Simulation summary

Task: estimate the DD-PBE0 result for Al6Se5S (P3m1) (-1.5% biaxial strain in the (0001) plane).
Answer: computed E_gap 2.3 eV

Task: estimate the M08-SO result for ordered Zr0.5Ti0.5S2 (P2/m, no. 10) (+3% biaxial strain in the (100) plane).
Answer: computed E_gap 3.7 eV

Q: What does r2SCAN give for Ca2 Fe1 O6 Ta1 (P4/mmm, no. 123)?
A: The computed E_gap is 0.0 eV.

Task: estimate the EV93 result for ordered AlP0.5Sb0.5 (Fdd2, no. 43) (I-42d order).
Answer: computed E_gap 1.6 eV

Task: estimate the HSE06+D3 result for Ga7 In1 S3 Se5 (P3m1, no. 156).
Answer: computed E_gap 2.0 eV

Q: What does HSE06 give for Ti3Ta3C4 (P3m1)?
A: The computed E_gap is 0.0 eV.

Task: estimate the HISS result for ordered Hf0.75Zr0.25O2 (Amm2, no. 38) (+3% biaxial strain in the (001) plane).
Answer: computed E_gap 6.4 eV

In the lab, Al1 Li1 Se2 (Pna21) shows a band gap of 3.6 eV (powder, optical band gap).
Q: What does PBEsol+D3(BJ) give for Al1 Li1 Se2 (R3m, no. 160)?
A: The computed E_gap is 0.9 eV.

Task: estimate the M05-2X result for SiSn (I-4).
Answer: computed E_gap 2.6 eV

Task: estimate the LDA result for CO2 (C2/c) (at 6 GPa).
Answer: computed E_gap 6.5 eV

Task: estimate the HSE06 result for NiAu2 (C2/m) (at 4 GPa).
Answer: computed E_gap 0.0 eV

As measured, unstrained NbAl3 (phase not stated) has a band gap of 0 eV (metallic, no gap).
Q: What does MGGAC give for D022 NbAl3 (+2.25% shear strain between [100] and [001])?
A: The computed E_gap is 0.0 eV.